{"formula": "ZnHg4Se2Te3", "sg": "Imm2", "xc": "PET-OMat-S (machine-learned potential)", "formation energy per atom [eV per atom]": -0.24}
{"formula": "WZnO4", "sg": "I41/a", "xc": "r2SCAN", "formation energy per atom [eV per atom]": -2.02, "measured": "WZnO4 (monoclinic, P2/c): formation enthalpy -1273.8 kJ/mol (298 K)"}
{"formula": "Na3ClBr2", "sg": "P-3m1", "xc": "MS2", "remark": "doubtful: it includes the strain energy of another functional's geometry", "formation energy per atom [eV per atom]": -1.80}
{"formula": "Pt4Mg3YSb4", "sg": "P-43m", "xc": "r2SCAN", "formation energy per atom [eV per atom]": -0.92}
{"formula": "Sn2BaS3", "sg": "P-3m1", "xc": "HSE06", "remark": "doubtful: it includes the strain energy of another functional's geometry", "formation energy per atom [eV per atom]": -0.94}
{"formula": "InNi2Ti", "sg": "Fm-3m", "xc": "LAK", "formation energy per atom [eV per atom]": -0.27, "measured": "formation enthalpy -114 kJ/mol (298 K, direct reaction calorimetry)"}
{"formula": "RhZr2P", "sg": "Amm2", "xc": "AM05", "formation energy per atom [eV per atom]": -1.09}
{"formula": "Ni2ScB2", "sg": "C2/c", "xc": "HSE06", "remark": "doubtful: it includes the strain energy of another functional's geometry", "formation energy per atom [eV per atom]": -0.56}